Computed values

Compound	Symmetry	Case	lab value	Method	Calculated band-gap energy [eV]
TiTa3Zr2N6	No. 155	-	-	DFT-HSE06	0.0
LaBN2	No. 166	-1.5% biaxial strain in the (10-10) plane	-	M08-HX	5.4
tellurium trioxide (TeO3)	No. 167	at 6 GPa	TeO3 (VF3-type rhombohedral (phase I, beta-TeO3), R-3c) at ambient pressure: band gap 3.25 eV (powder)	DFT-HSE06	3.2
CsSrH2F	No. 123	at 1 GPa	-	DFT-HSE06	3.7
CuAgSn	No. 166	-	-	HSE03	0.0
YTiGe	No. 129	-	-	DFT-HSE06	0.0
Ba2AuAgAs2	No. 38	-	-	DFT (LDA)	0.0
BaMgSbF	No. 129	-	-	N12-SX	1.5
K3OI	P4/mmm	-	-	DFT-HSE06	2.2
B3 beryllium sulfide	-	+2% uniaxial strain along [110], other dimensions held	unstrained BeS (F-43m): band gap 5.5 eV	TASK	4.3
Zn4SeTe3	No. 156	-	-	DD-r²SCANH	1.9
Zn4NiAu	No. 123	on the lattice of Pt4NiAu	-	DFT-HSE06	0.0
Sr4Sc4In3Ga	No. 107	-1% uniaxial strain along [110]	-	DFT-r2SCAN	0.0
NbNi	No. 129	-	-	HSE03	0.0
Nb2MoRu	No. 123	-	-	DFT-HSE06	0.0
hexagonal diamond Si	P63/mmc	+3% biaxial strain in the (10-10) plane, other dimensions held	unstrained Si (4-layer polytype, P63/mmc): band gap 1.2 eV (optical transmission)	B3LYP	1.5